DFT results

formula & symmetry & case & method & atomic volume [Å³ per atom] & expt. \\
\hline
platinum & R-3m, rhombohedral & - & EAM (force field) & 15.2 & Pt (Fm-3m): volume 15.08 Å³/atom (diffraction) \\
zinc aluminate spinel & Fd-3m, cubic & - & DFT (PBEsol) & 9.5 & volume 9.44 Å³/atom (diffraction) \\
zinc metavanadate & C2, monoclinic & (100) biaxial strain, ε = -1.5% & DFT (PBEsol) & 11.9 & - \\
Ta2As & P-62m, hexagonal & - & PET-MAD-S 1.6 (machine-learned potential) & 16.6 & - \\
CuRh3Al4 & Pmmm, orthorhombic & - & WC & 13.3 & - \\
beta-cristobalite silica & I-42d, tetragonal & uniaxial [110] strain of +2% & DFT (r2SCAN) & 15.3 & unstrained SiO2 (P3221): volume 12.55 Å³/atom (diffraction) \\
magnesium metasilicate post-perovskite & Cmcm, orthorhombic & - & rigid-ion Morse (force field) & 8.7 & MgSiO3 (Pbca): volume 10.42 Å³/atom (diffraction) \\
ScRh2Cu & P4/mmm, tetragonal & - & PET-OMat-S (machine-learned potential) & 14.7 & - \\
ordered MgTe0.75S0.25 & P-43m, cubic & - & DFT (PBEsol) & 30.3 & - \\
BaSr3Co2Pd2N2 & Fmmm, orthorhombic & - & DFT (PBEsol) & 20.2 & - \\
Ta3Mn3Ir3AlTl2 & Imm2, orthorhombic & - & r2SCAN+rVV10 & 15.1 & - \\
SnSb3 & Pmm2, orthorhombic & - & DFT (r2SCAN) & 30.4 & - \\
Hf2ZrIn & P4/mmm & - & TM & 21.9 & - \\
Ti3MoSi2 & Fmm2, orthorhombic & - & vdW-DF3-opt2 & 15.0 & - \\
RuO2 & P42/mnm & - & GFN1-xTB (tight binding) & 10.5 & volume 10.45 Å³/atom (diffraction) \\
Sc6CuAuIn4 & I4/mmm, tetragonal & - & r2SCAN+D3(BJ)-ATM & 20.7 & - \\
SrPd2Ga & R-3m, rhombohedral & - & DFT (LDA) & 20.6 & - \\
Rb3AuI2 & Immm & - & DFT (r2SCAN) & 48.0 & - \\
Na3AgI3Br & Pm-3m, cubic & - & OFR2 & 29.2 & - \\
HfNiGa & I4mm, tetragonal & - & optPBE-vdW & 15.6 & - \\
KSbS2 & P-3m1 & - & DFT (LDA) & 24.6 & - \\
BaSrNF & R3m & - & DFT (r2SCAN) & 20.7 & - \\
Nb3Co2Cu & P-3m1 & - & OFR2 & 14.0 & - \\
Hg2Zn2SSe3 & R3m, rhombohedral & - & optPBE-vdW & 26.5 & - \\